DFT results

With GGA-PBEsol, we obtain for CuAl2AsSe2 in I-4m2 a formation energy of -0.53 eV per atom.
Calculations on CdAlSbSe in R3m with PBEsol+D3(BJ) yield an electron effective mass of 0.09 electron masses.
With r²SCAN, we obtain for the strontium zirconium titanium oxide Sr2ZrTiO6 in C2/m an electron effective mass of 0.75 electron masses.
Calculations on InB4N5 in Imm2 with r²SCAN yield a hole mass (harmonic mean over directions) of 1.029 m_e, a shear modulus (Hill average) of 216.0 GPa, a Young's modulus (Hill average) of 524.5 GPa, a Poisson's ratio (Hill average) of 0.214 and a longitudinal speed of sound in a polycrystal of 10.75 km/s.
With GGA-PBEsol, we obtain for the Zr-Ti-Au compound Zr2TiAu in P4_2/mmc (remark: without LO-TO splitting) a highest zone-center phonon of 253 cm⁻¹.
With WC, we obtain for the Ag-Pd-Ga compound AgPdGa in P-6m2 a volume of 15.5 Å³ per atom.
Calculations on RhAsSe in P2_13 (-1.5% isotropic strain within the (111) plane) with GGA-PBEsol yield a static dielectric constant of 25.9.
With r²SCAN, we obtain for YHfRu2 in P4/mmm a density of states within about 0.4 eV of the Fermi level of 0.440 states/eV per atom and a highest zone-centre vibration of the computed cell of 218.0 cm⁻¹.
Calculations on the rubidium lithium oxide RbLiO in F-43m with SevenNet-0 (machine-learned potential) yield a lowest optical phonon at the zone centre (negative if imaginary) of -151.7 cm⁻¹.
Calculations on SiCl3 in R-3 (external pressure of 2 GPa) with optPBE-vdW yield a volume of 25.5 Å³ per atom.
With SevenNet-l3i5 (machine-learned potential), we obtain for the Cd-Pt-Ag compound Cd2PtAg in P4/mmm a formation energy of -0.22 eV per atom.
In the lab, VO2 (low-temperature phase, P21/c) shows a highest zone-centre phonon of 710 cm⁻¹ (infrared-active, E perpendicular to a_m, infrared spectroscopy). With r²SCAN, we obtain for rutile VO2 in P42/mnm (remark: without LO-TO splitting) a highest zone-center phonon of 645 cm⁻¹.
With MACE-MPA-0 (machine-learned potential), we obtain for Si11C in P3m1 (remark: without LO-TO splitting) a highest zone-center phonon of 637 cm⁻¹.
Calculations on elemental chlorine in Fmmm (external pressure of 2 GPa) with r²SCAN yield a calculated smallest direct gap of 0.985 eV.
With TM, we obtain for the Mn-Mo compound Mn3Mo in Immm a calculated band gap of 0.00 eV.
With HSE06+BSE, we obtain for scheelite-type sodium bismuth double tungstate in I-4 a binding energy of the lowest direct exciton of 0.824 eV, an energy of the lowest bright exciton of 3.928 eV and a refractive index at 589 nm with excitons of 2.307.
When Cu2HgGeS4 (high-temperature orthorhombic, Pmn21) is measured, the band gap is 1.6 eV. Calculations on stannite Cu2HgGeS4 in I-42m with PBE0 yield a calculated band gap of 1.73 eV.
Calculations on CdZn7Se2Te6 in Pmm2 (-1.6% isotropic strain within the (010) plane) with GGA-PBEsol yield a lowest optical phonon at the zone centre (negative if imaginary) of 29.29 cm⁻¹.
With GGA-PBEsol, we obtain for Al6NP4As in P3m1 a volume of 19.1 Å³ per atom.
With r²SCAN, we obtain for the hafnium niobium titanium carbide HfNbTi2C4 in Cmmm a formation energy of -0.98 eV per atom.
With HISS, we obtain for TiSTe in P-6m2 (keeping the MoSTe lattice) (remark: doubtful) a magnetic moment of 0.19 μB per atom.
When unstrained ZnS (4-layer polytype, P63mc) is measured, the volume is 19.81 Å³/atom (diffraction). Calculations on 4H-zinc monosulfide (+2.4% [11-20] uniaxial strain) with r²SCAN yield a volume of 19.8 Å³ per atom.
With GGA-PBEsol, we obtain for Mg4SbPN6 in Cm a volume of 12.2 Å³ per atom.
Calculations on the Ag-Cu-Zn compound AgCuZn4 in P4/mmm with r2SCAN+D3(BJ) yield a density of states within about 0.2 eV of the Fermi level of 0.315 states/eV per atom.